DFT results

Task: estimate the r²SCAN+rVV10 result for SrBiS2F (#129).
Answer: V/N 22.6 A^3/atom
Experiment gives it a volume of 22.98 Å³/atom (300 K, diffraction).

Task: estimate the r²SCAN+U result for a statistically disordered mixed crystal of Mg1.25Ni0.75GeO4 (#227).
Answer: V/N 10.0 A^3/atom